Calculations on Cd3BeSeTe3 (Pmm2, No. 25) with r2SCAN yield a mean electron mass of 0.13 m_e.
Calculations on cubic chromium nitride with BEEF-vdW yield a net moment of 1.36 μB/atom.
Calculations on Sr2HfS4 (Pbam) (+1% uniaxial strain along [010]) with r2SCAN yield a lattice constant a of 7.311 Å, a lattice constant b of 12.06 Å, a lattice constant c of 3.982 Å, a density of 4.559 g/cm³, a mean distance to the nearest neighbour of 2.661 Å and a shortest distance from S to its first shell of neighbours of 2.511 Å.
With PBEsol, we obtain for Lu2BiAsO8 (C2) (+2.4% biaxial strain in the (001) plane, other dimensions held) (remark: doubtful) a mean electronic relative permittivity of 5.464 and a long-wavelength refractive index (mean over directions) of 2.337.
Calculations on L10 AuCu (P4/mmm) (+1% uniaxial strain along [100]) with HSE06 yield a volume of 14.9 Å³/atom. Experiment gives unstrained AuCu (P4/mmm) a volume of 14.39 Å³/atom (diffraction).
With PET-OMAD-S (machine-learned potential), we obtain for TiRuRhAl (F-43m, No. 216) a longitudinal speed of sound in a polycrystal of 6.521 km/s, a transverse speed of sound in a polycrystal of 3.708 km/s and an elastic Debye temperature of 513.8 K.
With r2SCAN+D3(BJ)-ATM, we obtain for KCuTe (Cmcm) a volume of 39.8 Å³/atom. As measured, KCuTe (P63/mmc) has a volume of 28.57 Å³/atom (diffraction).
Calculations on Hf2CoSn3 (Cmmm) with LDA yield a volume of 21.9 Å³/atom.
Calculations on Ti4S5Te3 (P3m1, No. 156) (under uniaxial strain of +2.4% in the [11-20] direction, other dimensions fixed) with r2SCAN+D3(BJ) yield a lowest optical phonon at the zone centre (negative if imaginary) of 14.79 cm⁻¹.
Calculations on Pt2Te3S (P-3m1, No. 164) with HSE06+D3(BJ) yield a calculated band gap of 0.00 eV.
With r2SCAN+rVV10, we obtain for Y4TiAl5 (P4/mmm, No. 123) an energy of formation of -0.43 eV/atom.
Calculations on SnSi3 (Pmmn, No. 59) with r2SCAN yield an energy of formation of 0.10 eV/atom.
Calculations on Ti3Mo (P4/nmm, No. 129) with MACE-MPA-0 (machine-learned potential) yield an energy of formation of -0.02 eV/atom.
Calculations on Cd4Hg2STe5 (P3m1, No. 156) (under biaxial strain of +1% in the (0001) plane) with PBEsol yield an energy relative to the unstrained cell of 1.492 meV/atom and a mean in-plane stress, positive in tension of 0.726 GPa.
With PBEsol, we obtain for CrIr3 (Pm-3m, No. 221) (ε_[111] = +2%, uniaxial) a volume of 13.7 Å³/atom.
Calculations on Na2GeSeTe (P21/m, No. 11) with r2SCAN yield a mean electron mass of 0.28 m_e.
With MS-PBEl, we obtain for MgInGa4S8 (F-43m, No. 216) a volume of 20.4 Å³/atom.
With r2SCAN, we obtain for MnPd2Pb (Fm-3m, No. 225) (remark: without LO-TO splitting) a top optical phonon of 153 cm-1.
With r2SCAN+rVV10, we obtain for TaMn2Ga (P4/mmm) a density of states within about 0.4 eV of the Fermi level of 0.579 states/eV per atom, a spin polarisation near the Fermi level of -18.17 % and a largest spin moment on one atom of 2.030 μB.
Calculations on Ag2PbS3 (Cmc21, No. 36) with PBEsol yield a volume of 24.5 Å³/atom.
Calculations on VTaNb (P3m1) with PBEsol+SOC (remark: doubtful: it includes the strain energy of another functional's geometry) yield an energy of formation of 0.06 eV/atom.
Calculations on Sn7C (Pmm2, No. 25) (under uniaxial strain of +1.5% in the [001] direction, other dimensions fixed) with SevenNet-l3i5 (machine-learned potential) yield an energy relative to the unstrained cell of 1.264 meV/atom and a uniaxial stress, positive in tension of 0.887 GPa.
Calculations on CsMgCuSe2 (Cmme, No. 67) with PBEsol yield a shear modulus (Hill average) of 11.35 GPa, a Young's modulus (Hill average) of 29.11 GPa, a Poisson's ratio (Hill average) of 0.282, a longitudinal speed of sound in a polycrystal of 2.873 km/s and a transverse speed of sound in a polycrystal of 1.582 km/s.
Calculations on HfFeS2 (P-31m, No. 162) with AM05+SOC (remark: not the ground state) yield a density of states within about 0.4 eV of the Fermi level of 0.791 states/eV per atom, a largest spin moment on one atom of 2.757 μB and a largest orbital moment on one atom, in size of 0.112 μB.